According to r²SCAN, cobalt(II,III) oxide (Co3O4) (space group Fd-3m, cubic) has a shear modulus of 90 GPa and a Young's modulus of 238 GPa. In the lab, it shows a shear modulus of 83.7 GPa (polycrystal, 295 K, resonant ultrasound spectroscopy) and a Young's modulus of 219 GPa (polycrystal, 295 K, resonant ultrasound spectroscopy).

At the GGA-PBE level, MgLu2O4 (space group Fd-3m, cubic) shows a magnetic moment of 0.00 μB per atom.

According to r²SCAN+rVV10, cesium tetrachloroaluminate (CsAlCl4) (space group Pnma, orthorhombic) has a magnetic moment of 0.00 μB per atom.

At the HSE06+D3 level, Fe2BiKO5 (space group Cmc21, orthorhombic) shows a computed least direct gap of 4.21 eV and a density of 5.61 g/cm³. Experiment gives Fe2BiKO5 (orthorhombic, brownmillerite family, Pna21) a band gap of 1.59 eV (direct).

According to HSE06, ZnCaO2 (space group R-3m, rhombohedral) has a computed band gap of 4.47 eV.

At the HSEsol level, silver tin diselenide (AgSnSe2) (space group R-3m, rhombohedral) shows a density of 7.21 g/cm³ and an energy above competing phases of 13 meV/atom. In experiments on AgSnSe2 (cubic, Fm-3m), the density is 6.97 g/cm³.

According to GGA-PBE, Hf2Rh3Si2 (space group Pbam) has a magnetic moment of 0.00 μB per atom.

According to r²SCAN+U, rutile-type vanadium(II) fluoride has a density of 3.94 g/cm³. In the lab, VF2 (P42/mnm) shows a density of 3960 kg/m³ (tetragonal).